- W3MoS8 (space group P-6m2, hexagonal), +2.4% biaxial strain in the (0001) plane: HSE06@PBE (remark: doubtful: the step to a band edge, which was taken from another method's bands, may not hold here) calculated band gap 1.04 eV [expt.: Mo0.25W0.75S2 (alloy, P63/mmc): optical gap 1.9 eV (1 layer, reflectance contrast at room temperature)]